BeSiN2 (space group P3m1) by PET-OMAD-S (machine-learned potential) -> mean atomic volume 8.4 Å3/atom; vs experiment: BeSiN2 (Pna21): volume = 8.36 Å³/atom (diffraction)
rhombohedral FeCo₅Pd (space group R3m) by PBEsol -> net magnetic moment μ 1.59 μB per atom
tetragonal LaPtPb₂Si (space group I4mm), under uniaxial strain of +2.4% in the [110] direction, other dimensions fixed by r2SCAN -> avg. NN distance rNN 2.732 Å, minimum first-shell distance around Pb 2.806 Å, longest Pb–X distance (X = first-shell neighbor) 2.962 Å
rhombohedral TiInCl₆ (space group R-3) by PBEsol -> lowest ω_opt(Γ) (< 0 if imaginary) 78.43 1/cm
rhombohedral AlGa₃O₆ (space group R3), under biaxial strain of +3% in the (0001) plane, other dimensions fixed by LDA -> me* 0.24 m0
UWB4 (space group Cmmm) by PBEsol -> longest U–X distance (X = first-shell neighbor) 3.108 Å
ZrMnIr (space group Imma), +1.5% biaxial strain in the (001) plane, other dimensions held by PBEsol -> net magnetic moment μ 0.00 μB per atom
orthorhombic Ti₂Mo₅Co (space group Pmmm), uniaxial strain ε = +1% along [100] by PBEsol+DMFT -> largest paramagnetic-state d-shell local moment at long times 0.500 μB, max. d-shell μ_inst 1.766 μB, mass enhancement m*/m 1.347
CrIr7 (space group Fm-3m) by PET-OMat-S (machine-learned potential) -> lowest ω_opt(Γ) (< 0 if imaginary) 89.11 1/cm
hexagonal CuS (space group P6₃mc) by WC (remark: doubtful: it includes the strain energy of another functional's geometry) -> E_form -0.20 eV atom⁻¹; vs experiment: CuS (covellite, P63/mmc): formation enthalpy = -53.1 kJ/mol, or -0.275 eV/atom (298.15 K)
rhombohedral InAl₃BP₅ (space group R3m) by B3LYP -> onset energy of strong light absorption (abs. coeff. 10/μm) 3.785 eV, power reflection coefficient at 589 nm 23.84 %, refractive index at 589 nm 2.908, imaginary part of the refractive index at 589 nm 0.015, refractive index at 193 nm 2.819, imaginary part of the refractive index at 193 nm 3.244
tetragonal Cs₂PbHgCl₆ (space group P4/mmm), P4/mmm site ordering, fraction of unlike pairs = 67% by r2SCAN -> mean atomic volume 33.2 Å3/atom
Y2V2O7 (space group Fd-3m) by r2SCAN -> net magnetic moment μ 0.18 μB per atom
wolframite InTaO₄ by HSE06 -> computed direct band gap 5.449 eV, median optical transition energy 9.706 eV
monoclinic Te₄As₃PO₂ (space group Cm) by rVV10 -> E_form -0.25 eV atom⁻¹
orthorhombic Si₂C₃ (space group Imma) by GFN1-xTB (tight binding) -> mean atomic volume 11.3 Å3/atom